GFN1-xTB (tight binding) run on ordered Ge0.75Si0.25 [P63mc, #186], -2.4% biaxial (0001) strain at constant perpendicular cell length finished: lowest ω_opt(Γ) (< 0 if imaginary) = 40.37 cm^-1
PET-MAD-S 1.6 (machine-learned potential) run on Cr3MoO12 [P4mm, #99] finished: lowest ω_opt(Γ) (< 0 if imaginary) = -365.9 cm^-1
PBE run on ordered PbZr0.5Ti0.5O3 [P4mm, #99] finished: lowest ω_opt(Γ) (< 0 if imaginary) = 33.27 cm^-1, mean electronic dielectric constant ε∞ = 6.237, static refractive index n(0) averaged over directions = 2.497, optical anisotropy Δn (ne − no) = -0.089 [experimental value: PbZr0.5Ti0.5O3 (alloy, P4mm): refractive index 2.54 (film, ellipsometry at 633 nm); PbZr0.5Ti0.5O3 (perovskite, P4mm): electronic permittivity 5.64 (film, spectroscopic ellipsometry)]
PET-OMat-S (machine-learned potential) run on PdNi3In2 [P-6m2, #187] finished: lowest ω_opt(Γ) (< 0 if imaginary) = 35.44 cm^-1